Calculated properties

[HSE12] Al4CaIrSi2 [P4/mmm, tetragonal], +3.6% shear, axes [100] and [001]: theoretical band gap = 0.0 eV
[HSE03] Ag2AlTe4Zn [C2, monoclinic]: theoretical band gap = 0.0 eV
[HSE06 hybrid DFT] LaSn [Cmcm], +1.5% shear strain between [100] and [010]: theoretical band gap = 0.0 eV
[HSE06+D3(BJ)] AuCl3 [P21/c], +0.75% biaxial strain in the (001) plane: theoretical band gap = 2.4 eV
[r2SCAN meta-GGA] AuFe2Zr3 [P4/mmm, tetragonal]: theoretical band gap = 0.0 eV
[HSE06+D3(BJ)] HfMoS2Te2 [P3m1, trigonal]: theoretical band gap = 0.0 eV
[HLE17] C3H9ISn [P21/m, monoclinic]: theoretical band gap = 4.3 eV
[GGA-PBEsol] FRb3S [Pm-3m, cubic]: theoretical band gap = 2.1 eV
[r²SCAN+rVV10] Sr2Co2In [Immm], no spin: theoretical band gap = 0.0 eV
[HSEsol] Ca3NP2Y [Immm, orthorhombic]: theoretical band gap = 1.3 eV
[DFT-LDA] PdAl [Cmcm]: theoretical band gap = 0.0 eV
[HSE06 hybrid DFT] Fr2AsOF5 [I4mm], -2.4% uniaxial strain along [110], other dimensions held: theoretical band gap = 5.2 eV
[GGA-PBEsol] Ba3C3N3Rh [P63/m, hexagonal]: theoretical band gap = 0.4 eV
[HSE06 hybrid DFT] LuYO4 [Cm]: theoretical band gap = 5.9 eV
[B1WC] AlGaN4Sc2 [Pm, monoclinic], at a pressure of 5 GPa: theoretical band gap = 2.8 eV
[HSE06 hybrid DFT] PdPt2Si4 [R-3m], -2.4% biaxial strain in the (0001) plane: theoretical band gap = 0.0 eV
[TASK] Au4NiPt5 [P4/mmm, tetragonal]: theoretical band gap = 0.0 eV
[evGW0@r²SCAN] Cl6NS2Sb [Immm, orthorhombic]: theoretical band gap = 4.6 eV
[GGA-PBEsol] MgSe2Zn [R3m, rhombohedral], (10-10) biaxial strain, ε_∥ = +2.4%, ε_⊥ = 0: theoretical band gap = 1.3 eV
[PBEsol+DMFT] Sc4RhCu2Pb [R-3m], on the lattice of Sc4RhCu2Ga: theoretical band gap = 0.0 eV
[r2SCAN meta-GGA] C4SiTa2V [P3m1, trigonal]: theoretical band gap = 0.0 eV
[DFT-LDA] PtPd6Cd [P4/mmm]: theoretical band gap = 0.0 eV
[DD-RSH-CAM] HgI [I4/mmm, tetragonal]: theoretical band gap = 2.6 eV [observed: band gap = 2.37 eV (at 300 K, by optical absorption, on a single crystal)]
[rVV10] GeSb [R3m, rhombohedral]: theoretical band gap = 0.0 eV